Simulation summary

[rev-vdW-DF2] CdI2-type iridium ditelluride, (11-20) in-plane biaxial strain of +1.5%: V/N = 26.2 Å^3/atom [experiment: unstrained IrTe2 (C2): volume = 23.77 Å³/atom (100 K, diffraction)]
[PET-MAD-S 1.6 (machine-learned potential)] BaFe2S3 (Cmcm): V/N = 19.9 Å^3/atom [experiment: volume = 21.70 Å³/atom (diffraction)]
[LDA] AlB2-type tantalum diboride (P6/mmm, No. 191): V/N = 8.8 Å^3/atom [experiment: volume = 8.93 Å³/atom (diffraction)]
[PET-MAD-S 1.6 (machine-learned potential)] CsGeFI2 (P4/mmm): V/N = 33.2 Å^3/atom